Task: estimate the LDA result for Ba$_3$Y (Pmm2).
Answer: average DOS within approximately ±0.2 eV of the Fermi level 1.595 states/eV per atom

Task: estimate the HSE result for CdHg$_4$Te$_5$ (Imm2).
Answer: calculated min. direct gap 0.167 eV
In experiments on CdHg4Te5 (alloy, F-43m), the band gap is 0.15 eV (295 K, standard empirical value).

Q: What does HSE12s give for LiScAgAl (F$\bar{4}$3m)?
A: The compression modulus is 77 GPa.

Q: What does r2SCAN+D3(BJ) give for Pt$_3$Se$_4$Te$_2$ (P3m1) (at 1 GPa) (remark: without LO-TO splitting)?
A: The highest Γ-point phonon frequency is 218 cm-1.

Task: estimate the PET-OMAD-S (machine-learned potential) result for TaPt (P4/mmm).
Answer: C44 146.9 GPa, Poisson's ratio from the Hill-averaged bulk and shear moduli 0.281, longitudinal wave velocity of the polycrystalline aggregate 4.490 km/s, v$_t$ (polycrystal) 2.477 km/s and Debye temperature from elastic constants 327.1 K

Q: What does PET-MAD-S 1.6 (machine-learned potential) give for KNaAl$_2$Po$_3$Te (C2)?
A: The max. Γ phonon freq. (computed cell) is 329.4 cm-1 and the energy relative to the composition-weighted average of Na$_2$Al$_2$Po$_3$Te and K$_2$Al$_2$Po$_3$Te in their Fmm2 forms is 7.190 meV/atom.

Task: estimate the GGA-PBEsol result for MgCdSn$_2$Sb$_4$ (I$\bar{4}$).
Answer: average volume per atom 34.3 A^3/atom

Q: What does r2SCAN+rVV10 give for bcc V (+1.5% uniaxial strain along [111], other dimensions held)?
A: The calculated band gap is 0.00 eV.
Experimentally, unstrained V (Im-3m) has a band gap of 0 eV (a metal, no gap).